crystal; symmetry; case; measured; method; remark; result
Zr2CoSi2; C2/m, monoclinic; uniaxial [100] strain of -2%; -; DFT (PBEsol); -; lowest optical phonon frequency at Γ (imaginary shown as negative) 111.6 cm-1
AuAsCO; P21/m, monoclinic; -; -; TM; doubtful: it includes the strain energy of another functional's geometry; enthalpy of formation 0.0 eV/atom
HfGeSe4; I41/a, tetragonal; -; -; DFT (PBEsol); -; enthalpy of formation -0.6 eV/atom
ordered Mg0.5Cd0.5Se; Cm, monoclinic; -; -; PET-OMAD-S (machine-learned potential); -; mean atomic volume 27 Å³ per atom
B3 beryllium selenide; -; external pressure of 5 GPa; -; AFQMC; -; mean atomic volume 16 Å³ per atom
Li2ScO6I; R-3; at 8 GPa; -; vdW-DF-C09; -; mean atomic volume 10 Å³ per atom
Zn3CoN; P4/mmm; -1% uniaxial strain along [001]; -; r2SCAN meta-GGA; -; "DOS within ~0.2 eV of EF 0.259 states/eV per atom; spin polarization near the Fermi level -12.27 %; maximum local spin moment 0.884 Bohr magnetons; strain energy per atom 1.109 meV/atom; axial stress under uniaxial loading (tensile positive) -2.877 GPa"
Mg2BiN; R-3m; -; -; DFT-LDA; -; mean atomic volume 17 Å³ per atom
HfAuGa; F-43m; -; -; DFT (PBEsol); doubtful; "ε∞ (isotropic average) 20.72; directionally averaged long-wavelength refractive index 4.552"
SnIn2S2Te2; R3m; -; -; rVV10; -; mean atomic volume 28 Å³ per atom
Ba6SrCa2Zn3; Cmm2; +3% biaxial strain in the (001) plane, other dimensions held; -; r2SCAN meta-GGA; -; "DOS within ~0.4 eV of EF 1.155 states/eV per atom; strain energy per atom 8.479 meV/atom; average in-plane stress (tensile positive) 0.962 GPa"
MgLa2SnO6; R-3, rhombohedral; -; -; r2SCAN meta-GGA; -; "lattice constant a 5.708 Å; c-axis lattice parameter 13.71 Å; volumetric mass density 6.656 g/cc; average nearest-neighbour interatomic distance 2.120 Å; minimum first-shell distance around La 2.383 Å; first-shell La bond distance (max.) 2.383 Å"
CoNi3Al2; P2/m, monoclinic; -; -; optB88-vdW; -; magnetic moment 0.2 Bohr magnetons per atom
AlPO4; P21; +2.4% biaxial strain in the (001) plane; unstrained AlPO4 (P3221): volume = 12.88 Å³/atom (298 K, diffraction); DFT (PBEsol); -; mean atomic volume 16 Å³ per atom
ZnAl2S4 (zinc aluminum sulfide); R-3m, rhombohedral; -; -; MACE-MPA-0+D3(BJ) (machine-learned potential); -; enthalpy of formation -1.0 eV/atom
η-Ti3N2; -; -; -; DFT (PBEsol); -; "C33 423.6 GPa; C44 62.96 GPa; ν_VRH 0.300; longitudinal sound velocity vl (polycrystalline) 8.153 km s⁻¹; polycrystalline shear wave velocity 4.354 km s⁻¹; Debye temperature (elastic) 652.4 K"
YScPd2; Fm-3m, cubic; -; -; DFT (PBEsol); -; mean atomic volume 19 Å³ per atom
Sr2HfSe4; I4/mmm, tetragonal; fixed Ba2HfSe4 cell; -; HSE06 hybrid DFT; -; calculated minimum direct band gap 1.424 eV
ErInCu4; F-43m, cubic; fixed ErAuCu4 cell; -; r2SCAN meta-GGA; -; "DOS within ~0.2 eV of EF 0.396 states/eV per atom; spin polarization near the Fermi level -76.36 %; maximum local spin moment 2.912 Bohr magnetons"
MgTiIrZn; F-43m, cubic; -; -; optB88-vdW; -; mean atomic volume 15 Å³ per atom
Nb2S5; C2/m, monoclinic; -; -; HSE06 hybrid DFT; -; calculated minimum direct band gap 0.918 eV
ordered Sc0.5Ga0.5N; R3m, rhombohedral; -; -; LAK; -; calculated minimum direct band gap 2.930 eV
MgAl2SeS3; Cm, monoclinic; -; -; DFT (PBEsol); -; compression modulus 46 GPa
Hf3TiCN2; I4mm, tetragonal; -; -; MACE-MPA-0 (machine-learned potential); -; "C44 138.5 GPa; ν_VRH 0.247; longitudinal sound velocity vl (polycrystalline) 6.044 km s⁻¹; polycrystalline shear wave velocity 3.505 km s⁻¹; Debye temperature (elastic) 493.9 K"